Calculated properties

[HSE12] monoclinic Ag2SiS3 in Cc, #9, Zn atom occupying an Ag lattice site (site 1 of 2), 1 in 12: calculated largest E_g near the Fermi energy = 1.216 eV, calculated energy gap between occupied and unoccupied states = 1.030 eV, net spin magnetization integrated over the cell = 0.999 μB, largest atomic spin magnetic moment = 0.226 μB
[N12] monoclinic Hg2Al7InSb8Te2 in Pm, #6: cell volume per atom = 30.4 Å³/atom
[r2SCAN+rVV10] cubic HfNi4Au in F-43m, #216, Co atom occupying a Ni lattice site, 1 in 16: substitutional energy = 0.57 eV
[PBEsol] RbGeVCl6 in P312: G_VRH = 6.95 GPa, Young's modulus (Voigt–Reuss–Hill average) = 18.42 GPa, single-crystal elastic constant C11 = 36.00 GPa, single-crystal elastic constant C12 = 20.40 GPa, single-crystal elastic constant C13 = 10.87 GPa, single-crystal elastic constant C33 = 17.73 GPa
[r²SCAN] Ir3Si in I4/mcm, Ta substituting for Ir (13-fold site), 1 in 24: near-Fermi-level density of states (DOS, window half-width ≈ 0.4 eV) = 0.494 states/eV per atom
[r²SCAN] monoclinic SnTaNbO6 in Cm, #8 (remark: doubtful): harmonic mean of the directional hole effective masses = 2.282 m_e
[r2SCAN+rVV10] cubic NbNiSn in F-43m, #216, (110) facet, 10.5 Å film: near-Fermi-level density of states (DOS, window half-width ≈ 0.2 eV) = 0.436 states/eV per atom
[PET-OMat-S (machine-learned potential)] orthorhombic La2Cu4AsP2 in C222_1, #20: G_VRH = 33.37 GPa, Young's modulus (Voigt–Reuss–Hill average) = 89.23 GPa, frequency of the highest optical mode at Γ in the computed cell = 359.7 cm⁻¹, La2Cu4P3–La2Cu4As3 mixing energy (I-4m2 endmembers as reference) = -5.945 meV per atom, isotropic Poisson ratio (VRH) = 0.337, aggregate compressional wave velocity V_P = 4.496 km s⁻¹
[HSE12s] Sc2Te3 in P21/m, (010) surface, 8.1 Å film: calculated minimum vertical band gap = 1.733 eV
[r²SCAN] ZrTiSn, (001) slab, about 8 Å thick (on the ordered crystal's own axes), with Pb for the outermost Sn: work function φ = 3.32 eV
[PBE0] monoclinic H2CuSe2O6 in P2_1/c, #14, Al atom occupying a Cu lattice site, 1 in 4 (remark: not the ground state; doubtful): calculated largest E_g near the Fermi energy = 2.338 eV
[MACE-MPA-0 (machine-learned potential)] rhombohedral Sc4Ag2ZnGa in R-3m, #166: bulk modulus K = 68 GPa
[HSE06] orthorhombic Sr2Au in Pnnm, #58, neutral Sr monovacancy, 24-atom cell: near-Fermi-level density of states (DOS, window half-width ≈ 0.4 eV) = 0.502 states/eV per atom
[PBEsol] trigonal rubidium hexafluorozirconate (Rb2ZrF6) in P-3m1, #164, O atom occupying a F lattice site, 1 in 18: calculated energy gap between occupied and unoccupied states = 0.914 eV
[vdW-DF2] trigonal Ti2AgCu3 in P3m1, #156, (11-20) facet, 4.0 Å film: near-Fermi-level density of states (DOS, window half-width ≈ 0.2 eV) = 0.972 states/eV per atom
[HSE06] Cs4RhO4 in I4/m, (100) surface, 4.3 Å film (remark: not the ground state): IP = 2.83 eV
[r2SCAN+rVV10] In3Te4 in R-3m, Sc substituting for In (site 1 of 2), 16.7% Sc: lattice constant a = 4.243 Å, cell length c = 41.66 Å, doped-site bond distance d_avg, averaged over the 6 nearest neighbours = 2.962 Å, atomic volume change ΔΩ/Ω_0 = -0.253 %
[HSE06] hexagonal sodium peroxide (NaO) in P6_3/mmc, #194, (11-20) facet, 7.4 Å film: calculated minimum vertical band gap = 2.856 eV
[HISS] rhombohedral Al5PSb4 in R3m, #160, (11-20) facet, 6.4 Å film: calculated minimum vertical band gap = 0.854 eV
[vdW-DF3-opt1] monoclinic Ca3RhSn3 in C2/m, #12, (110) facet, 8.4 Å film (remark: doubtful: it includes the strain energy of another functional's geometry): γ_surf = 0.95 J m⁻²
[MS0] Lu2Si2O7 in C2/m: calculated largest E_g near the Fermi energy = 5.293 eV, calculated energy gap between occupied and unoccupied states = 5.293 eV; vs expt.: optical gap = 7.15 eV (10 K, exciton peak in synchrotron VUV luminescence excitation)
[r2SCAN+D3(BJ)] WMoS4 in Pc, sheet, 1 layer: cleavage energy = 0.45 J m⁻²
[MS-PBEl] rhombohedral Rb3Na2AuSb2 in R-3m, #166: CBM effective mass = 0.21 m_e
[HSE06] hexagonal SrIn5 in P6/mmm, #191, (10-10) facet, 17.9 Å film: near-Fermi-level density of states (DOS, window half-width ≈ 0.2 eV) = 0.501 states/eV per atom